DFT results

As measured, MgTe (F-43m) has a band gap of 3.6 eV. According to GW (G₀W₀@r2SCAN), tetragonal MgTe (P4₂/mnm) has a calculated minimum direct band gap of 4.057 eV.